First-principles data

[DD-r2SCANH] Cs1 Ga1 Se2 [C2, No. 5], substitutional I impurity at the Se site (6-fold site), 1 in 16 (remark: doubtful): calculated maximum bandgap in the neighbourhood of the Fermi energy = 2.343 eV
[DD-r2SCANH] ZrCuSiAs-type LaZnAsO [P4/nmm], Sb substituting for As, 25% Sb: calculated maximum bandgap in the neighbourhood of the Fermi energy = 1.319 eV, calculated energy separation between the highest filled and lowest empty states = 1.319 eV [expt.: undoped LaZnAsO (P4/nmm): optical gap = 1.5 eV (direct allowed; weak absorption tail below 3 eV, assigned with bulk data and calculations, optical absorption)]
[vdW-DF3-opt1] LiNbO3-type ZnGeO3 [R3c]: calculated maximum bandgap in the neighbourhood of the Fermi energy = 1.530 eV, calculated energy separation between the highest filled and lowest empty states = 1.530 eV
[HISS] Cd1 Se1 [R3m, No. 160], neutral vacant Se site (site 3 of 3), 42-atom cell: calculated maximum bandgap in the neighbourhood of the Fermi energy = 2.468 eV, calculated energy separation between the highest filled and lowest empty states = 2.468 eV [expt.: undoped Cd1 Se1 (phase not stated): band gap = 1.74 eV (bulk, direct)]
[HISS+SOC] In5Ga3TeSe7 [P3m1], neutral Se vacancy (site 7 of 7), 48-atom cell: calculated maximum bandgap in the neighbourhood of the Fermi energy = 0.359 eV, calculated energy separation between the highest filled and lowest empty states = 0.359 eV
[r2SCAN] As3 Ga4 P1 [P-4m2, No. 115], substitutional N impurity at the P site, 1 in 4: calculated maximum bandgap in the neighbourhood of the Fermi energy = 0.538 eV, calculated energy separation between the highest filled and lowest empty states = 0.538 eV [expt.: As3 Ga4 P1 (alloy, F-43m): band gap = 1.72 eV (film, photoluminescence)]
[HSE06] Ga2 Mg1 N4 Si1 [I-42m, No. 121], substitutional In impurity at the Ga site, 1 in 10: calculated maximum bandgap in the neighbourhood of the Fermi energy = 3.978 eV, calculated energy separation between the highest filled and lowest empty states = 3.978 eV
[HSE06] KPtO6I [P312]: calculated maximum bandgap in the neighbourhood of the Fermi energy = 3.994 eV, calculated energy separation between the highest filled and lowest empty states = 3.994 eV
[HSE06] As1 Ga4 P1 Sb2 [Cm, No. 8], substitutional Si impurity at the P site (site 1 of 2), 1 in 4: calculated maximum bandgap in the neighbourhood of the Fermi energy = 0.764 eV, calculated energy separation between the highest filled and lowest empty states = 0.000 eV
[r2SCAN+D3(BJ)] Br1 Cd1 Sb1 Sr1 [R-3m, No. 166]: calculated maximum bandgap in the neighbourhood of the Fermi energy = 0.697 eV, calculated energy separation between the highest filled and lowest empty states = 0.697 eV
[DD-RSH-CAM] ZnGa2O4 [Imma]: calculated maximum bandgap in the neighbourhood of the Fermi energy = 5.077 eV, calculated energy separation between the highest filled and lowest empty states = 5.077 eV
[HSE06] Hf2 S5 Se1 Ti1, substitutional Sb impurity at the Hf site (next to 6 S) in a sheet, 25% Sb (remark: doubtful: the k-mesh, or the interpolation on it, may be too coarse): calculated maximum bandgap in the neighbourhood of the Fermi energy = 0.453 eV, total spin moment per cell = 0.000 Bohr magnetons, maximum site-projected spin moment = 0.000 Bohr magnetons